compound & symmetry & system & theory & average volume per atom [Å³ per atom] & measured \\
\hline
C$_{4}$H$_{10}$Se & P2$_{1}$, No. 4 & at 1 GPa & HSE06+D3(BJ) & 8.5 & - \\
Mg$_{3}$NbIr$_{4}$ & I4/mmm, No. 139 & - & PET-OMat-S (machine-learned potential) & 15.5 & - \\
CuCoSnS$_{4}$ & Imma, No. 74 & - & r²SCAN+rVV10 & 17.6 & - \\
Ca$_{4}$Zn$_{2}$N$_{2}$BiSb & P4/mmm, No. 123 & - & MACE-MPA-0 (machine-learned potential) & 21.0 & - \\
CaPd$_{4}$O$_{8}$ & R$\bar{3}$m, No. 166 & -1.5% biaxial strain in the (0001) plane & r2SCAN meta-GGA & 14.0 & - \\
ZrNiGe$_{2}$ & P4/nmm, No. 129 & - & PET-OMat-S (machine-learned potential) & 16.3 & - \\
Sn4Ge5Si5 & R3m & -2% biaxial strain in the (0001) plane & vdW-DF2 & 27.2 & - \\
purple plague (AuAl$_{2}$) & - & +2% biaxial strain in the (111) plane & GGA-PBEsol & 18.5 & unstrained AuAl2 (Fm-3m): volume = 18.00 Å³/atom (diffraction) \\
Ti3Ru & Fm-3m & at 7.5 GPa & AM05 & 14.3 & - \\
Cd$_{4}$MgHgSe$_{4}$Te$_{2}$ & Pmm2, No. 25 & at 3 GPa & r2SCAN meta-GGA & 28.9 & - \\
V$_{3}$Pd$_{2}$Pt & P4/mmm, No. 123 & - & rSCAN & 13.9 & - \\
In$_{2}$O$_{3}$ & C2/m, No. 12 & +1.5% biaxial strain in the (001) plane & GGA-PBEsol & 12.5 & unstrained In2O3 (R-3c): volume = 12.61 Å³/atom (diffraction) \\
NbWSe$_{5}$ & P2$_{1}$/m, No. 11 & - & r²SCAN+rVV10 & 22.0 & - \\
V8O15 & P-1 & - & GGA-PBEsol & 9.8 & volume = 9.90 Å³/atom (diffraction) \\
Pb$_{2}$Cd$_{2}$SnSe$_{5}$ & R$\bar{3}$m, No. 166 & R-3m order with 25% unlike pairs & GGA-PBEsol & 25.5 & - \\
Mo$_{4}$SSe$_{6}$Te & Cm, No. 8 & - & rev-vdW-DF2 & 20.8 & - \\